CuPt4CoRu2 (P4/mmm) was studied in r2SCAN (remark: doubtful), where its volume equals 14.1 Å³/atom.
Al4NiPtAgRh (Pmmm) was studied in HSE06, where its density of states within about 0.2 eV of the Fermi level equals 0.263 states/eV per atom.
MnCuZn6 (P4/mmm) (+3% biaxial strain in the (001) plane, other dimensions held) was studied in OFR2, where its density of states within about 0.2 eV of the Fermi level equals 0.320 states/eV per atom, its spin polarisation near the Fermi level equals -24.63 % and its largest spin moment on one atom equals 3.338 μB.
Within r2SCAN+D3(BJ), C2H6Br5SeTa (Cmc21) (at 1 GPa) is found to have a lattice constant a of 8.285 Å, a lattice constant b of 11.95 Å, a lattice constant c of 11.15 Å, a density of 4.150 g/cm³, a mean distance to the nearest neighbour of 1.695 Å and a shortest distance from C to its first shell of neighbours of 1.084 Å.
Ni3Sb4 (C2/m) was studied in MACE-MPA-0 (machine-learned potential), where its volume equals 19.2 Å³/atom.
C7H13Cl2N (P212121) (at 0.5 GPa) was studied in PBEsol+D3, where its volume equals 8.4 Å³/atom. In experiments on C7H13Cl2N (P212121) at ambient pressure, the volume is 9.96 Å³/atom (293 K, diffraction).
Within LDA, Ni2CoFeMn2 (P3m1) is found to have a net magnetic moment of 1.92 μB/atom.
Within HSE06, CuCa2PbSi2O8 (P-3m1) (at the lattice parameters of BaCa2CuSi2O8) is found to have a net magnetic moment of 0.07 μB/atom.
CdAg2GeS3Se (Cm) was studied in PBEsol+D3(BJ), where its calculated smallest direct gap equals 0.302 eV.
Within PBEsol, GaNi8Gd2Ge (Immm) is found to have a density of 9.393 g/cm³, a mean distance to the nearest neighbour of 2.473 Å, a lattice constant a of 4.970 Å, a lattice constant b of 7.932 Å, a lattice constant c of 8.309 Å and a mean distance from the Ga site to its 8 nearest neighbours of 2.429 Å.
Al7Ir (Fm-3m) was studied in PBEsol, where its formation energy equals -0.21 eV/atom.
Cu5Cr (Cmmm) was studied in PBEsol, where its density equals 8.639 g/cm³, its mean distance to the nearest neighbour equals 2.529 Å, its lattice constant a equals 3.662 Å, its lattice constant b equals 10.76 Å, its lattice constant c equals 3.609 Å and its mean distance from the Cu site to its 12 nearest neighbours equals 2.557 Å.
Within rSCAN, fct PtCo (under biaxial strain of +1.5% in the (001) plane) is found to have a volume of 13.6 Å³/atom. When unstrained PtCo (P4/mmm) is measured, the volume is 13.34 Å³/atom (diffraction).
Sn2VSe6 (C2/m) (+3% strain along the [010] axis, no transverse cell relaxation) was studied in vdW-DF-C09, where its density of states within about 0.2 eV of the Fermi level equals 0.568 states/eV per atom, its spin polarisation near the Fermi level equals 76.96 % and its largest spin moment on one atom equals 1.322 μB.
Within r2SCAN, Ni2Fe3 (P-3m1) is found to have a net magnetic moment of 2.08 μB/atom. In experiments on Fe0.6Ni0.4 (alloy, Fm-3m), the saturation moment per atom is 1.673 μB (5 K, SQUID magnetometry).
Within PBEsol, RbBeP (P63/mmc) is found to have an elastic constant C33 of 86.50 GPa, an elastic constant C44 of 21.45 GPa, a Poisson's ratio (Hill average) of 0.201, a longitudinal speed of sound in a polycrystal of 5.401 km/s, a transverse speed of sound in a polycrystal of 3.306 km/s and an elastic Debye temperature of 388.5 K.
Pd5Fe3 (P4/mmm) (under uniaxial strain of -2.4% in the [100] direction) was studied in PBEsol, where its volume equals 13.4 Å³/atom.
Within r2SCAN, LaCsSTe (R3m) (under biaxial strain of -3.6% in the (0001) plane, other dimensions fixed) is found to have an energy relative to the unstrained cell of 26.03 meV/atom and a mean in-plane stress, positive in tension of -3.213 GPa.
Within r2SCAN+rVV10, Rb3MnCl5 (I4/mcm) (on the lattice of Cs3MnCl5) is found to have a net magnetic moment of 0.56 μB/atom.
Within PBEsol, Al4MoNb3 (Amm2) is found to have a volume of 16.5 Å³/atom.
NbZrC2 (P-3m1) was studied in PET-OMat-S (machine-learned potential), where its lowest optical phonon at the zone centre (negative if imaginary) equals 93.56 cm⁻¹.
LiBGeS4 (I-4) was studied in HSE06, where its mean electron effective mass equals 1.26 m_e.
ilmenite NbLiO3 (under uniaxial strain of +1.5% in the [1-100] direction) was studied in PBEsol+DMFT, where its largest lasting moment of a d shell in the paramagnet equals 0.000 μB and its largest instantaneous moment of a d shell equals 1.365 μB.
Within OFR2, FeCo2Ni2Pt (Cm) (remark: doubtful: it includes the strain energy of another functional's geometry) is found to have a formation energy of -0.07 eV/atom.